Within LDA, the (010) surface of CdHgZnTe3 [Imm2] (4.5 Å film) is found to have an electron affinity of 3.64 eV.

Within PBEsol, hexagonal ZnTe(112̄0) [P6₃mc, #186] (t_film = 6.4 Å) is found to have an electron affinity of 3.54 eV. When ZnTe (F-43m) is measured, the electron affinity is 3.5 eV (approximate value).

Within SCAN, Ga₃P₂As(010) [Imm2, #44] (t_film = 11.8 Å) is found to have an electron affinity of 4.16 eV.

Within PBE+D4, the (110) surface of CsCl [Pm-3m] (14.0 Å film) is found to have an electron affinity of 0.91 eV.

Within PBEsol, the (110) surface of Pb3Se2Te [I4/mmm] (6.2 Å film) is found to have an electron affinity of 3.43 eV.

A sheet of InGaSeTe [Cm, #8] (1 ML) was studied in r2SCAN (remark: doubtful), where its electron affinity equals 4.12 eV.

LiZnPS₄(100) [I4̄, #82] (t_film = 14.3 Å) was studied in HSE06@PBE, where its electron affinity equals 3.29 eV.

Al₃As₂Sb(112̄0) [P3m1, #156] (t_film = 6.2 Å) was studied in HSE06@PBE, where its electron affinity equals 4.82 eV.

ordered Ge₀.₂₅Si₀.₇₅(100) [Pmn2₁, #31] (3.9 Å thick hydrogen-passivated film) was studied in SCAN, where its electron affinity equals 2.57 eV.

Within PBE, rhombohedral Al₄C₃(112̄0) (t_film = 6.7 Å) is found to have an electron affinity of 3.21 eV.

A sheet of InGa₂Se₃ [Cm, #8] (2 ML) was studied in rev-vdW-DF2 (remark: doubtful), where its electron affinity equals 4.57 eV.

Within revTPSS, tetragonal ZrO₂(100) (t_film = 5.4 Å) is found to have an electron affinity of 1.99 eV. When ZrO2 (phase not stated) is measured, the electron affinity is 2.5 eV.

Within PBE, 2H-GaSb(101̄0) (t_film = 11.4 Å) is found to have an electron affinity of 4.08 eV. In the lab, GaSb (zinc blende, F-43m) shows an electron affinity of 4.06 eV.

ZrGeO₄(001) [I4₁/a, #88] (t_film = 5.3 Å) was studied in PBEsol, where its electron affinity equals 3.82 eV.

Within SCAN, the neutral V_{Te} defect (6-fold site) in a sheet of SnSb₂Te₄ (calculated in a cell of 28 atoms) (remark: doubtful) is found to have an electron affinity of 4.32 eV.

ordered Ge₀.₅Si₀.₅O₂(010) [Cc, #9] (t_film = 4.4 Å) was studied in HSE06@PBE, where its electron affinity equals 3.62 eV.

Within PBEsol, the (11-20) surface of wurtzite CdTe [P63mc] (6.9 Å film) is found to have an electron affinity of 3.62 eV. As measured, CdTe (F-43m) has an electron affinity of 4.28 eV.

Within rev-vdW-DF2, a sheet of ZnCl2 [R-3m] (4 layers) is found to have an electron affinity of 3.81 eV.

Within LDA, baddeleyite-type HfO₂(010) (t_film = 10.3 Å) is found to have an electron affinity of 1.59 eV. As measured, HfO2 (phase not stated) has an electron affinity of 2.5 eV.

A sheet of YCl₃ [C2/m, #12] (2 ML) was studied in HSE06@PBE, where its electron affinity equals 2.83 eV.

A sheet of GaS was studied in PBE (remark: doubtful), where its electron affinity equals 3.71 eV.

Within LAK, a sheet of PbBi₂Te₄ is found to have an electron affinity of 4.09 eV.

Within AM05, the (110) surface of AgInTe2 [I-42d] (9.0 Å film) is found to have an electron affinity of 3.88 eV.

Within PBE, the (0001) surface of beta-Ge3N4 [P63/m] (4.7 Å film) is found to have an electron affinity of 5.71 eV.